First-principles data

HfZr3C2 (R-3m) / r2SCAN / E_f: -0.7 eV/atom
Mo25Ge2Si8 (C2/c), no spin / r2SCAN / theoretical density: 8.98 g/cm³ / cohesive energy Ec: 5.57 eV/atom / N(EF): 0.505 per eV per atom
Co2InP2 (I4/mmm) / the learned potential PET-OMATPES, at its own relaxed structure and not DFT's / MLIP-relaxed volume: 16.76 Å³/atom / formation energy from a machine learning potential at its own optimized geometries: -0.257 eV/atom / formation energy with respect to competing phases, with relaxations and energies from the same ML interatomic potential: 191 meV/atom
Mo3PN4 (P3m1) / r²SCAN+rVV10 / computed electronic band gap: 0.0 eV
P3O7 (Pnma) / r²SCAN+rVV10 / cell volume per atom: 12 Å³/atom
Co4Ni4Pd (I4/mmm), double counting: fixed, bands: r2scan, kelvin: 300 / r²SCAN+DMFT at 300 K with a fixed double counting, paramagnetic / charge gap of the paramagnetic DMFT solution: 0.0 eV / largest dynamically screened local magnetic moment along a single axis in the paramagnetic phase (DMFT): 0.85 μ_B / largest DMFT instantaneous on-site magnetic moment (z component): 1.64 μ_B
Y2Mg2O5 (R-3m) / r2SCAN / cell volume per atom: 13 Å³/atom
FeRhO2(SO4) (P1) / r²SCAN+U+rVV10 / E_f: -1.4 eV/atom
Sr2CuNiCoFeN4 (P1) / r2SCAN / E_f: -0.4 eV/atom
Mn4IrPd3 (I4mm) / r2SCAN / theoretical density: 10.42 g/cm³ / ΔE vs. competing phases: 170 meV/atom / cohesive energy Ec: 4.40 eV/atom / N(EF): 0.50 per eV per atom
cubic rubidium hexaiodotellurate / HSE06 / computed smallest valence-to-conduction band separation at the same k-point: 2.10 eV / computed fundamental gap including spin–orbit effects: 1.49 eV; vs lab value: Rb2TeI6 (P4/mnc): optical gap 1.43 eV (optical)
V6InSn (Amm2), (010)-oriented surface / r2SCAN / WF: 3.9 eV
RbB2F7 (P1) / r2SCAN / theoretical density: 2.78 g/cm³ / cohesive energy Ec: 5.07 eV/atom
TiCr3Al2 (P-3m1), double counting: fixed, bands: r2scan, kelvin: 600 / r²SCAN+DMFT at 600 K with a fixed double counting, paramagnetic / charge gap of the paramagnetic DMFT solution: 0.0 eV / DMFT persistent local moment: 2.33 μ_B / DMFT instantaneous local magnetic moment: 2.93 μ_B
Mn4Fe3Se8 (P-3m1), (01-12)-oriented surface / r2SCAN / surface formation energy: 0.5 J/m^2
AgInCr4S8 (F-43m) / r2SCAN / magnetic moment per atom: 0.9 Bohr magnetons per atom
Ca3LaAs3 (R3c) / r²SCAN+rVV10 / E_f: -1.5 eV/atom
ZnMoN2 (R3m) / HSE06 / K_HSE06: 269 GPa / shear modulus (HSE06): 118 GPa / E (HSE06): 308 GPa
CrRuAl3 (P3m1) / r2SCAN / largest local moment: 3.20 μ_B / μ0M: 0.00 T / absolute value of the spin polarization at EF: 0.00 % / ferromagnetic stabilization energy relative to the lowest competing magnetic order: -70 meV per magnetic atom
Fe2VAl (Fm-3m), (111)-oriented surface, no spin / r2SCAN (remark: may be polar) / surface formation energy: 3.9 J/m^2
Ti3NbCo8Al4 (Pm-3m), (210)-oriented surface / PBEsol / surface formation energy: 2.8 J/m^2
AgClF (P41) / r2SCAN / E_f: -0.9 eV/atom
AlTi4Mo16S32 (P-43m), double counting: fixed, bands: r2scan, kelvin: 600 / r²SCAN+DMFT at 600 K with a fixed double counting / DMFT magnetic-ion character of the band-edge states (lesser of the two edge values, 0 if there is no gap or a broad band defines it): 0.00 %
LaCrS3 (Pnma) / r2SCAN / E_f: -1.8 eV/atom
Li2Ag2MgBeSi2S8 (P1) / r²SCANh / magnetic moment per atom: 0.0 Bohr magnetons per atom
TiS3 (P21/m) / r²SCAN+rVV10 / E_f: -1.2 eV/atom
Fe2Ti2O7 (Cc) / r²SCAN+U / max. AM spin splitting: 0.23 eV / average altermagnetic spin splitting: 0.050 eV / energy of the lowest non-altermagnetic order relative to the lowest altermagnetic order: 16.5 meV per magnetic atom
magnesium metagermanate (P63/mmc) / r2SCAN / computed electronic band gap: 2.5 eV; vs lab value: MgGeO3 (Pbca): optical gap 5.68 eV (polycrystal, 295 K, diffuse reflectance)
Ga8GeAs6Te (F-43m) / r2SCAN / cell volume per atom: 24 Å³/atom
CrIr2O7 (P21) / r²SCAN+rVV10 / theoretical density: 7.06 g/cm³ / ΔE vs. competing phases: 126 meV/atom / cohesive energy Ec: 5.05 eV/atom / N(EF): 0.29 per eV per atom
wolframite-type iron tungstate / r²SCAN+U / E_f: -2.0 eV/atom; vs lab value: formation enthalpy -1182.8 kJ/mol (monoclinic, 298 K)
HgNiO3 (R-3c) / r2SCAN / theoretical density: 9.83 g/cm³ / ΔE vs. competing phases: 225 meV/atom / cohesive energy Ec: 3.20 eV/atom / N(EF): 0.22 per eV per atom